## HfPtPdCu (I-4m2), +2.4% biaxial strain in the (001) plane
rMS-RPBEl results
density of states within about 0.2 eV of the Fermi energy: 0.368 states/eV per atom
mean Fermi velocity ⟨v$_F$⟩: 5.608 10⁵ m/s
average in-plane normal stress (+ tensile, − compressive): 5.036 GPa

## hexagonal zinc(II) sulfide, -1.6% uniaxial deformation along [11-20]
PBEsol results
remark: without LO-TO splitting
ω$_{max}$(Γ): 339 cm^-1
measured: unstrained ZnS (F-43m): highest zone-centre phonon 277.5 cm⁻¹ (16 K, Raman scattering)

## SnCu$_2$Sr (No. 166)
MACE-MPA-0 (machine-learned potential) results
heat of formation: -0.28 eV per atom

## RhPtW (No. 129), lattice parameters set to WPtCu values
HSE06 results
lowest q = 0 optical phonon frequency ν$_{opt}$ (minus sign if imaginary): 45.38 cm^-1

## Cs$_2$H$_2$FI$_3$ (No. 42)
r2SCAN results
heat of formation: -1.37 eV per atom

## chromium aluminum carbide (No. 12)
PBEsol results
a-axis length: 4.864 angstrom
lattice constant b: 2.809 angstrom
c-axis lattice parameter: 6.623 angstrom
volumetric mass density: 5.411 g cm⁻³
average nearest-neighbor distance: 2.126 angstrom
mean interatomic distance between aluminum and its 12 nearest neighbouring atoms: 2.751 angstrom
measured: Cr2AlC (P63/mmc): density 5.1 g/cm³

## HfPd5Zn (P4/mmm)
PET-OMat-S (machine-learned potential) results
G$_{VRH}$: 52.16 GPa
Hill-averaged Young's modulus: 138.6 GPa
C$_{11}$: 194.6 GPa
C$_{12}$: 102.3 GPa
C$_{13}$: 114.9 GPa
C$_{33}$: 163.9 GPa

## KHClI (No. 6)
PBEsol results
static k value: 5.3

## ordered YSe$_{0.5}$S$_{0.5}$ (No. 160)
HISS results
calculated bandgap: 0.00 eV

## HgCd$_2$STe$_2$ (No. 119)
PBEsol results
K$_0$: 47 GPa

## Pd2CuIn (I4/mmm)
PBEsol results
heat of formation: -0.42 eV per atom

## 2H-SiC (P63mc), +3% shear strain between [1-100] and [0001]
r2SCAN results
average nearest-neighbor distance: 1.875 angstrom
min. C–1NN distance: 1.873 angstrom
longest C bond length in the first coordination shell: 1.897 angstrom

## InGa5As6 (P31m)
optB88-vdW results
remark: doubtful: the gap is so narrow that the bands may be crossed or inverted
calculated bandgap: 0.08 eV

## AlGa$_4$N$_2$As$_3$ (No. 160)
LDA results
calculated bandgap: 0.00 eV

## ordered Mg$_{0.75}$Cd$_{0.25}$As$_2$ (No. 21)
optB88-vdW results
hole effective mass (harmonic mean over directions): 0.279 m0

## lithia (No. 136), -3.6% biaxial (110) strain at constant perpendicular cell length
HSE06+BSE results
binding energy of the lowest zero-momentum exciton: 0.660 eV
real part of the complex refractive index at 589 nm with excitonic effects: 1.840
measured: unstrained Li2O (cubic, Fm-3m): refractive index 1.644 (at 589 nm, 298 K)

## InB$_3$P$_3$As (No. 156)
LDA results
remark: without LO-TO splitting
ω$_{max}$(Γ): 786 cm^-1

## Al$_3$BN$_3$P (No. 156)
MN15-L results
calculated bandgap: 1.74 eV

## ordered Hf$_2$In$_{0.5}$Al$_{0.5}$ (No. 187)
PBEsol results
C$_{33}$: 223.6 GPa
C$_{44}$: 56.47 GPa
Drude ħω_p (rms average over x, y and z): 3.840 eV
bare in-plane plasma frequency ω$_p$,ab: 3.347 eV
Drude plasma frequency for light polarized along c: 4.671 eV
ρ$_{0λ}$ averaged over transport directions: 11.93 10⁻¹⁶ Ω m²

## Ni$_2$Pd$_2$GeSi (No. 99)
WC results
density of states within about 0.2 eV of the Fermi energy: 0.156 states/eV per atom

## tetragonal lead titanium oxide (No. 99), under uniaxial strain of +2% in the [100] direction, other dimensions fixed
HSE06 results
calculated bandgap: 3.10 eV

## BTe (Fmm2)
r2SCAN+D3(BJ) results
calculated bandgap: 1.52 eV

## CuRu$_2$Mo (No. 123)
r2SCAN results
average volume per atom: 13.7 Å^3/atom

## khatyrkite (CuAl$_2$)
r2SCAN results
C$_{33}$: 203.5 GPa
C$_{44}$: 29.37 GPa
Poisson's ratio ν$_H$ in the Hill approximation: 0.330
longitudinal wave velocity of the polycrystalline aggregate: 6.178 km/s
polycrystalline transverse sound velocity: 3.113 km/s
Debye characteristic temperature from elastic data: 427.4 K
measured: Poisson's ratio 0.34 (4.2 K, ultrasonic pulse-echo), Debye temperature 402 K (single crystal, from elastic constants, pulse-echo-overlap elastic constants at 4.2 K)

## Hg$_3$ZnCu$_4$La$_2$ (No. 21)
PET-OMat-S (machine-learned potential) results
K$_0$: 71 GPa

## Zr3MoSi2Ge2 (Pmm2)
r2SCAN results
heat of formation: -0.41 eV per atom

## Hf2NbN2 (R-3m)
optB86b-vdW results
density of states within about 0.2 eV of the Fermi energy: 0.413 states/eV per atom

## Au$_4$Si (No. 121)
PET-OMat-S (machine-learned potential) results
average volume per atom: 18.5 Å^3/atom

## TaTi$_2$ZrGe$_2$ (No. 99)
PBEsol results
C$_{33}$: 313.6 GPa
C$_{44}$: 87.28 GPa
Drude ħω_p (rms average over x, y and z): 3.622 eV
bare in-plane plasma frequency ω$_p$,ab: 4.032 eV
Drude plasma frequency for light polarized along c: 2.615 eV
ρ$_{0λ}$ averaged over transport directions: 13.45 10⁻¹⁶ Ω m²

## Mo$_5$Nb$_2$Ta (No. 139)
v2-sregTM results
density of states within about 0.2 eV of the Fermi energy: 0.509 states/eV per atom

## Au$_2$PdW$_3$Hf$_6$ (No. 65)
PET-MAD-S 1.6 (machine-learned potential) results
average volume per atom: 18.5 Å^3/atom

## chalcopyrite cadmium germanium arsenide, -3% uniaxial deformation along [110]
r2SCAN results
lowest q = 0 optical phonon frequency ν$_{opt}$ (minus sign if imaginary): 45.32 cm^-1